First-principles data

Within PET-OMat-S (machine-learned potential), InGa3O6 (Cm) (-3% uniaxial strain along [001], other dimensions held) is found to have an E_strained − E_unstrained of 8.675 meV atom⁻¹ and a uniaxial tensile stress (negative in compression) of -7.749 GPa.

In the lab, AlSb (F-43m) shows a formation enthalpy of -50.4 kJ/mol (298 K, tabulated standard enthalpy). AlSb (aluminum antimonide) was studied in DFT (LDA), where its formation enthalpy equals -0.20 eV/atom.

HfBaO2F2 (R3m) (pressurized to 4.5 GPa) was studied in HSE06@PBE, where its calculated smallest direct gap equals 6.497 eV.

ordered AlP0.6As0.4 (I-4m2) (biaxially strained by -1.5% in the (110) plane) was studied in rSCAN, where its average volume per atom equals 21.0 Å³/atom.

NbZrHf2O8 (I-42m) was studied in MACE-MPA-0 (machine-learned potential), where its c11 equals 405.8 GPa, its c12 equals 144.0 GPa, its c13 equals 102.4 GPa, its c33 equals 320.3 GPa and its c44 equals 2.00 GPa.

ordered Sc0.5In0.5N (P3m1) was studied in DFT-PBEsol, where its GH equals 47.05 GPa, its Young's modulus (Voigt–Reuss–Hill average) equals 126.9 GPa, its c11 equals 224.8 GPa, its c12 equals 124.2 GPa and its c13 equals 106.5 GPa.

CoPt2Fe9 (P4/mmm) was studied in DFT-PBE, where its formation enthalpy equals -0.06 eV/atom.

In experiments on GeF2 (P212121), the volume is 16.73 Å³/atom (diffraction). Within DFT (LDA), GeF2 (germanium difluoride) (Pnma) is found to have an average volume per atom of 14.2 Å³/atom.

Al8Te4Se3S (P3m1) (-3.6% (0001) biaxial strain, out-of-plane dimension fixed) was studied in HSE06@PBE, where its calculated smallest direct gap equals 2.084 eV.

SnGeSb2Te5 (R3m) was studied in rev-vdW-DF2, where its average volume per atom equals 31.9 Å³/atom.

A sheet of ZrSSe was studied in rSCAN (remark: doubtful), where its CBM depth below vacuum equals 5.66 eV.

Within DFT-PBE, CdSrPCl (Pmm2) (same cell size and shape as CaCdPCl) is found to have an elastic-constant Debye temperature TD of 219.2 K.

AlHf2C MAX phase (P6_3/mmc) was studied in DFT-PBEsol, where its near-Fermi-level density of states (DOS, window half-width ≈ 0.2 eV) equals 0.290 states/eV per atom.

Within MACE-MPA-0 (machine-learned potential), SnInSr (P6_3/mmc) is found to have a bulk elastic modulus of 35 GPa.

ZnZrO3 (zinc zirconate) (R3c) was studied in DFT-HSE06, where its calculated band gap Eg equals 5.34 eV.

ordered GaP0.5Sb0.5 (P-4m2) was studied in DFT (LDA) (remark: doubtful: it includes the strain energy of another functional's geometry), where its total-energy difference E − E(ordered R3m) equals -12.60 meV atom⁻¹.

Within DFT-r2SCAN, MnCs2S2 (Ibam) is found to have a net spin moment of 1.00 μ_B/atom.

cubic hafnium dioxide (Fm-3m) was studied in DFT (LDA), where its hole effective mass (harmonic mean over directions) equals 0.712 mₑ.

Within DFT-PBEsol, MgZn2Se3 (P3m1) is found to have a conduction-band effective mass of 0.11 mₑ.

ordered Sn0.5Si0.5O2 (I4_1md) was studied in MACE-MPA-0+D3(BJ) (machine-learned potential), where its minimum optical phonon frequency ω_min at the Γ point (imaginary modes negative) equals 121.3 1/cm.

Within LAK, ZnBaAsF (P4/nmm) is found to have a formation enthalpy of -2.13 eV/atom.

TlHgCl3 (Pm-3m) was studied in PET-MAD-S 1.6 (machine-learned potential), where its GH equals 11.96 GPa, its Young's modulus (Voigt–Reuss–Hill average) equals 32.31 GPa, its c11 equals 60.21 GPa, its c12 equals 23.89 GPa, its c44 equals 8.99 GPa and its Poisson's ratio from the Hill-averaged bulk and shear moduli equals 0.350.

Zr3HfO8 (Amm2) was studied in DFT-PBEsol, where its longest O bond length in the first coordination shell equals 2.078 Å.

Within PBE+D3(BJ), BiSb5Se6 (P3m1) (on the lattice of BiSb5Te6) (remark: doubtful) is found to have a near-Fermi-level density of states (DOS, window half-width ≈ 0.4 eV) of 0.151 states/eV per atom.

Within GFN1-xTB (tight binding), Ga4AlSbAs4 (I-4m2) is found to have a minimum optical phonon frequency ω_min at the Γ point (imaginary modes negative) of 30.93 1/cm.

GeZr2O6 (C2) was studied in DFT-PBE, where its conduction-band effective mass equals 0.69 mₑ.

Within DFT-PBE, Li2VO3 (Cc) (spins ferromagnetic) is found to have a net spin moment of 0.17 μ_B/atom.

Experimentally, SiC (P3m1) has a volume of 10.35 Å³/atom (diffraction). 14H-silicon carbide was studied in PET-OMat-S (machine-learned potential), where its average volume per atom equals 10.5 Å³/atom.

Hf2ZrSnSe8 (I-42m) was studied in mBJ, where its calculated smallest direct gap equals 1.210 eV.

MoP2 (molybdenum diphosphide) (C2/m) was studied in DFT-PBE, where its min. P–1NN distance equals 2.214 Å and its longest P bond length in the first coordination shell equals 2.770 Å.

Within DFT-PBE, MoSnMn2O7 (Cm) (remark: doubtful) is found to have a hole effective mass (harmonic mean over directions) of 1.601 mₑ.

Within EAM (force field), alpha-titanium ([0001] axis strained by +2.25%, remaining dimensions unchanged) is found to have an E_strained − E_unstrained of 4.648 meV atom⁻¹ and a uniaxial tensile stress (negative in compression) of 3.526 GPa.